Simulation summary

| formula | symmetry | lab value | theory | volume [Å³/atom] |
|---|---|---|---|---|
| Na2ZrSi4O11 | C2/c | volume 12.78 Å³/atom (diffraction) | r2SCAN meta-GGA | 13.1 |
| Mn4RhSb4 | P63/mmc | - | r2SCAN meta-GGA | 20.4 |